First-principles data

compound	symmetry	method	volume [Å³/atom]	measured
NaMoTl$_{2}$F$_{6}$	Fm-3m	DFT-HSE06	16.5	volume = 16.17 Å³/atom (diffraction)
In$_{2}$Te$_{5}$ (diindium pentatelluride)	I4/m	DFT-r2SCAN	36.1	In2Te5 (C2/c): volume = 35.19 Å³/atom (diffraction)
Ag$_{2}$AuIn	P4/mmm	SevenNet-0 (machine-learned potential)	18.9	-
Ag$_{2}$LaCu	F-43m	DFT (LDA)	19.7	-
MgLaIrGe$_{2}$	I-4m2	PET-MAD-S 1.6 (machine-learned potential)	19.6	-
Gd3RbNa2S6	C2/m	DFT-r2SCAN	25.3	-
SnGe3C8	P3m1	DFT-r2SCAN	10.6	-
Sr$_{4}$SnSe$_{5}$	R-3m	DFT-PBEsol	29.2	-